First-principles data

Crystal & Symmetry & System & Functional & Volume [Å^3/atom] & measured \\
\hline
Bi$_{2}$SnGa$_{2}$ & I4/mmm, tetragonal & - & PET-OMAD-S (machine-learned potential) & 25.6 & - \\
Sc4RuCu2Ga & R-3m & - & r²SCAN & 17.3 & - \\
W$_{4}$TiHfN$_{2}$ & P2$_{1}$/m, monoclinic & 2 + 2 superlattice & r²SCAN & 13.4 & - \\
ordered Hf$_{1.5}$Zr$_{1.5}$N & R32, rhombohedral & 1 + 1 superlattice & SevenNet-l3i5 (machine-learned potential) & 18.0 & - \\
Mn2FeIr2CoGa2 & P-4m2 & - & r²SCAN & 13.2 & - \\
Y$_{10}$BC & P2/m, monoclinic & 1 + 1 superlattice & MACE-MPA-0 (machine-learned potential) & 28.3 & - \\
Ge$_{2}$BiAsSe$_{2}$ & P2$_{1}$/m, monoclinic & 2 + 2 superlattice & rev-vdW-DF2 & 27.0 & - \\
HfVNi2Ge2 & Pmm2 & 2 + 2 superlattice & GGA-PBEsol & 13.9 & - \\
AgLi$_{3}$H$_{4}$Se$_{2}$S$_{2}$ & P2, monoclinic & 2 + 2 superlattice & r²SCAN & 17.5 & - \\
ST12 elemental silicon & - & - & HSE06 & 18.0 & Si (Fd-3m): volume = 20.02 Å³/atom (298 K, diffraction) \\
ZnRu$_{2}$V & P4/mmm, tetragonal & - & r²SCAN & 13.4 & - \\
CoVGe$_{2}$ & P4/nmm, tetragonal & - & HISS & 13.1 & - \\
Al$_{3}$Ni$_{2}$ & I4/mmm, tetragonal & - & HSE06 & 12.5 & - \\
RhNa$_{2}$SbSe$_{4}$ & P2$_{1}$/m, monoclinic & 2 + 2 superlattice & PET-OMat-S (machine-learned potential) & 24.0 & - \\
CrB-type nickel monoboride & - & - & LDA & 7.7 & volume = 8.02 Å³/atom (diffraction) \\
FeB-type titanium monosilicide & Pnma, orthorhombic & - & MACE-MPA-0 (machine-learned potential) & 14.7 & - \\
Rh3Co & Pm-3m & - & GGA-PBEsol & 12.9 & - \\
MoCa$_{2}$SeO$_{8}$ & P2/c, monoclinic & 2 + 2 superlattice & PET-OMat-S+D3(BJ) (machine-learned potential) & 12.8 & - \\
TiZrSe$_{2}$H$_{2}$Br$_{2}$ & R3m, rhombohedral & 1 + 1 superlattice & rev-vdW-DF2 & 17.9 & - \\
Cu$_{2}$NiCoNbTi & P3m1, trigonal & 1 + 1 superlattice & BEEF-vdW & 13.3 & - \\
Cu$_{2}$V$_{5}$Ta$_{5}$ & Pmmm, orthorhombic & 1 + 1 superlattice & r²SCAN & 15.2 & - \\
Ir$_{5}$WTi$_{6}$ & Cmmm, orthorhombic & - & r²SCAN & 14.9 & - \\
BiSnIn & P3m1, trigonal & - & mBEEF & 28.0 & - \\
Pb2Sn4S4TeSe & Cm & 2 + 2 superlattice & PET-MAD-S 1.6 (machine-learned potential) & 29.4 & - \\